DFT results

When Co3Al2Si3O12 (space group #230) is calculated with B3LYP, the volume is 9.6 Å³ per atom. As measured, it has a volume of 9.41 Å³/atom (diffraction).